Simulation summary

NbCrN in P4/nmm, no. 129, +0.5% uniaxial strain along [110] by r2SCAN => mean transverse strain -0.095 %
Ag3Rh3Ir6Al4 in Cm by HSE06 => computed band gap 0.00 eV
CrAg2 in I4/mmm, no. 139 by PBEsol+DMFT => largest lasting moment of a d shell in the paramagnet 4.497 μB, largest instantaneous moment of a d shell 4.558 μB
Ru3Co2 in I4/mmm, no. 139, +2.4% uniaxial strain along [001], other dimensions held by HSE06 (remark: doubtful: the cells may be in different spin or electronic states, so their differences needn't come from the stated change) => magnetic moment 1.24 μB/atom
HfZrPtS3Se3 in Cm, no. 8 by PET-OMAD-S+D3(BJ) (machine-learned potential) => formation energy -1.11 eV/atom
WCu8 in I4/mmm, no. 139 by PBEsol => volume 12.0 Å³/atom
La2AlSi2 in Immm by GAM => computed band gap 0.00 eV
Cu2CoI4 in Fmm2, no. 42 by TPSS => magnetic moment 0.00 μB/atom
Cs3Na3Bi2 in P3m1, no. 156 by PET-OMAD-S (machine-learned potential) => formation energy -0.37 eV/atom
GaBr2I in P6_3/mmc, no. 194 by PBEsol => computed smallest direct gap 1.071 eV
C6H4ClN3 in P-1, no. 2, at 0.5 GPa by rVV10 (remark: doubtful) => hole mass (harmonic mean over directions) 4.273 m_e
MoIr3Si5 in P3m1, no. 156 by LDA => density of states within about 0.2 eV of the Fermi level 0.189 states/eV per atom
ScF3 in Pm-3m, no. 221, -3% uniaxial strain along [110] by LDA => computed smallest direct gap 6.805 eV
NaLiNb2S4 in P-3m1, no. 164 by LDA => computed band gap 0.55 eV
TaSi5Ge6 in C222 by PET-OMat-S (machine-learned potential) => bulk modulus 70 GPa
orthorhombic antiperovskite Sr3SiO, -2.4% biaxial strain in the (001) plane by HSE06 => computed smallest direct gap 0.738 eV [experiment: unstrained Sr3SiO (Pnma): band gap = 0.84 eV (powder, diffuse reflectance)]